{"formula": "Al4CuNi3", "sg": "P4/mmm", "case": "-1.5% [001] uniaxial strain", "xc": "DFT-PBEsol", "volume [Å³ per atom]": 11.9}
{"formula": "Pb4Mg4S7Se", "sg": "Cm", "case": "+1% biaxial strain in the (100) plane", "xc": "CHGNet 0.3.0 (machine-learned potential)", "remark": "doubtful: it relaxed to a cell whose proportions differ from the given one's by over 8%", "volume [Å³ per atom]": 28.1}
{"formula": "RuTa", "sg": "R-3m", "experimental value": "RuTa (P4/mmm): volume = 15.79 Å³/atom (diffraction)", "xc": "PET-MAD-S 1.6 (machine-learned potential)", "volume [Å³ per atom]": 16.1}
{"formula": "Si7C3Ge4", "sg": "Imm2", "case": "at 10 gigapascals", "xc": "PET-OMAD-S (machine-learned potential)", "volume [Å³ per atom]": 14.7}
{"formula": "RuSi2", "sg": "Fm-3m", "xc": "SCAN", "volume [Å³ per atom]": 14.7}
{"formula": "AuScSe2", "sg": "I41/amd", "xc": "DFT-PBE", "volume [Å³ per atom]": 22.8}
{"formula": "SnSi3CGe3", "sg": "Cm", "case": "+0.75% uniaxial strain along [010]", "xc": "DFT-PBE", "volume [Å³ per atom]": 20.3}
{"formula": "Pt3Ru3Ce2B4", "sg": "P6/mmm", "case": "+0.75% [0001] uniaxial strain", "xc": "PET-OMat-S (machine-learned potential)", "volume [Å³ per atom]": 13.9}